First-principles data

Crystal & Symmetry & Case & Theory & Remark & Result & measured \\
\hline
orthorhombic ordered Mg0.625Cd0.375S & P222 & -0.5% [100] uniaxial strain & PBEsol & - & E(ε) − E(0) 0.059 meV atom⁻¹; σ (uniaxial, tension positive) -0.132 GPa & - \\
TiSSe & - & isolated sheet, uniaxial ΔL/L0 = -2.4% along the in-plane direction orthogonal to a shortest lattice vector & PBEsol & - & DOS near EF (about ±0.2 eV) 0.240 states/eV per atom; E(ε) − E(0) 4.561 meV atom⁻¹; uniaxial stress (tension positive) -1.719 N/m & - \\
monoclinic SbB7N8 & Cm & +1.5% strain along [010], no Poisson relaxation & PBE+D3(BJ) & - & average nearest-neighbour interatomic distance 1.488 Å; smallest first-neighbour distance of boron 1.430 Å; first-shell B bond distance (max.) 1.488 Å & - \\
rhombohedral Cd2Zn3S4Se & R3m & - & PET-OMAD-S (machine-learned potential) & - & C44 20.31 GPa; Poisson's ratio from the Hill-averaged bulk and shear moduli 0.335; polycrystalline longitudinal sound velocity 4.532 km/s; speed of sound (shear waves, polycrystal) 2.260 km/s; Debye temperature derived from elastic moduli 269.5 K & - \\
Hf3ZrSe8 & - & sheet, +6% uniaxial strain along a shortest lattice vector, other dimensions held & HSE03 & - & calculated band gap 1.26 eV & - \\
tetragonal HgClI & P-4m2 & - & PBEsol+D3 & - & me* 0.21 m₀ & - \\
rhombohedral InGaNAs & R3m & +2.4% equibiaxial strain in (0001), other strain components zero & PBE & - & DOS near EF (about ±0.2 eV) 0.276 states/eV per atom; E(ε) − E(0) 8.514 meV atom⁻¹; half-trace of the in-plane stress tensor (compression negative) 2.808 GPa & - \\
trigonal dicalcium nitride hydride & P-3m1 & sheared by +4.5% between the [11-20] and [1-100] axes & PW91 & - & lowest optical phonon frequency at Γ (imaginary shown as negative) 176.2 cm⁻¹ & - \\
hexagonal manganese bismuthide & P6_3/mmc & at a pressure of 6 GPa & LDA & - & DOS near EF (about ±0.2 eV) 1.430 states/eV per atom; Fermi-surface average of vF 2.301 10⁵ m/s; degree of spin polarisation around EF -56.65 %; maximum local spin moment 2.420 μ_B & MnBi (low-temperature phase, NiAs type, P63/mmc) at ambient pressure: ordered moment = 4 μB (for Mn, 10 K, neutron diffraction) \\
HfTiO4 & P21 & +1% uniaxial strain along [100] & HSE06 & - & calculated minimum direct band gap 4.060 eV & - \\
rhombohedral silver iron oxide & R-3m & +3% [1-100] uniaxial strain & PBEsol & - & strain averaged over the two transverse directions -1.030 % & - \\
tsumoite (bismuth monotelluride) & - & -3% (0001) biaxial strain & PET-MAD-S 1.6+D3(BJ) (machine-learned potential) & - & E(ε) − E(0) 9.945 meV atom⁻¹; half-trace of the in-plane stress tensor (compression negative) -1.549 GPa & - \\
orthorhombic GeSb2SeTe3 & Imm2 & - & PET-OMat-S (machine-learned potential) & - & formation energy -0.07 eV/atom & - \\
tetragonal ordered In0.5Al0.5Sb & P-4m2 & - & PBE0 & - & calculated band gap 2.00 eV & - \\
WMoO2S2 & P-6m2 & at 6 GPa & PBE+D3(BJ) & - & atomic volume 13.3 Å^3/atom & - \\
monoclinic TaVS5 & Pm & at a pressure of 9 GPa & PBEsol & - & a-axis length 4.509 Å; cell length b 3.442 Å; unit-cell parameter c 7.367 Å; calculated density 5.699 g/cm3; average nearest-neighbour interatomic distance 2.265 Å; smallest first-neighbour distance of sulfur 2.200 Å & - \\
tetragonal Au3La & P4/mmm & - & PBE+D3(BJ) & doubtful: it includes the strain energy of another functional's geometry & formation energy -0.47 eV/atom & - \\
cubic ytterbium dititanate & Fd-3m & - & MACE-MPA-0 (machine-learned potential) & - & atomic volume 12.1 Å^3/atom & volume = 11.48 Å³/atom (293 K, diffraction) \\
ZrHf2S6 & - & isolated sheet & PBEsol & - & E_vac − E_VBM 6.33 eV & - \\
2H-CuGaO2 & P63/mmc & - & WC & - & calculated band gap 0.93 eV & CuGaO2 (Pna21): band gap = 1.47 eV (powder, diffuse reflectance absorption edge) \\
Sr2TiSnO6 & P4/mmm & - & PBE & doubtful & hole eff. mass (directional harmonic avg.) 1.143 m₀ & - \\
Au2Ga2SeTe3 & Fmm2 & - & PBE & doubtful: the gap is so narrow that the bands may be crossed or inverted & calculated band gap 0.08 eV & - \\
orthorhombic Au2Cu2In3Sn & Pmm2 & +2% (010) biaxial strain & PBEsol & doubtful & DOS near EF (about ±0.2 eV) 0.308 states/eV per atom & - \\
wurtzite mercury(II) sulfide & - & - & PBEsol & - & lowest optical phonon frequency at Γ (imaginary shown as negative) 24.71 cm⁻¹ & - \\
In4N3Cl3 & - & sheet & PBEsol & doubtful & electron affinity 4.54 eV & - \\
rhombohedral GaAlO3 & R32 & +1.2% [0001] uniaxial strain & PBE & - & calculated band gap 3.67 eV & GaAlO3 (alloy, R-3c): band gap = 6.45 eV (film, XPS energy-loss onset) \\
rhombohedral Mg2Au3Zn & R-3m & - & MACE-MPA-0 (machine-learned potential) & - & atomic volume 18.7 Å^3/atom & - \\
rhombohedral antimony tritelluride & R-3m & - & r2SCAN+D4 & - & atomic volume 33.0 Å^3/atom & volume = 31.97 Å³/atom (302 K, diffraction) \\
tetragonal Hf2WC3 & I4/mmm & - & PBE & - & atomic volume 11.8 Å^3/atom & - \\
orthorhombic ordered Sn0.5Ge0.5O2 & Cmmm & sheared by +0.75% between the [010] and [001] axes & WC & - & calculated minimum direct band gap 0.548 eV & - \\
tetragonal Sr2AsF & P4/mmm & -3% (001) biaxial strain & PBEsol & - & calculated band gap 0.00 eV & - \\
monoclinic In4PAsSb2 & Cm & +1% (001) biaxial strain & PBEsol & - & first-shell In bond distance (max.) 2.841 Å; strain component in the direction normal to (001) -0.968 % & - \\